With r2SCAN+rVV10, we obtain for yttrium indium oxide (YIn3O6) (R3, No. 146) (remark: doubtful: it includes the strain energy of another functional's geometry) an enthalpy of formation of -2.41 eV/atom.

Calculations on ordered Ge0.2Si0.8 (R3m, No. 160) ((0001) biaxial strain, ε = +1.5%) with GGA-PBEsol yield a hole effective mass mh* harmonically averaged over directions of 0.203 m_0, a strain-induced change in total energy of 5.697 meV per atom and an average in-plane normal stress (+ tensile, − compressive) of 2.965 GPa.

With LDA, we obtain for LiZnSb (P63mc) a unit cell dimension a of 4.328 Å, a c-axis lattice parameter of 7.004 Å, a density ρ of 5.672 g/cc, an average nearest-neighbor distance of 2.668 Å, a shortest bond length from Sb to its first coordination sphere of 2.631 Å and a largest Sb–ligand distance in the first coordination shell of 3.169 Å. Experiment gives it a = 4.428, c = 7.154 Å (powder XRD) and a density of 5.222 g/cm³ (GaGeLi type).

With WC, we obtain for zircon (ZrSiO4) a hole effective mass mh* harmonically averaged over directions of 2.198 m_0.

With vdW-DF-C09, we obtain for B2 RuGa (Pm-3m) an average DOS within approximately ±0.2 eV of the Fermi level of 0.950 states/eV per atom and a mean carrier speed at the Fermi energy of 4.596 10⁵ m/s.

With revTPSS, we obtain for Hf2ZrTiO8 (I-42m) an electron effective mass m* of 2.83 m_0.

Calculations on barium strontium titanium oxide (BaSrTi2O6) (P4/mmm, No. 123) with AM05 yield a computed band-gap energy of 1.82 eV. As measured, Ba0.5Sr0.5TiO3 (alloy, Pm-3m) has an optical gap of 3.05 eV (film, spin-coated at 5500 rpm on Si, annealed at 850 C, Tauc plot from reflectance).

Calculations on spinel CdY2S4 ((001) plane strained biaxially by +3%, remaining dimensions unchanged) with r²SCAN yield an average nearest-neighbor distance of 2.677 Å, a shortest bond length from S to its first coordination sphere of 2.642 Å and a largest S–ligand distance in the first coordination shell of 2.789 Å.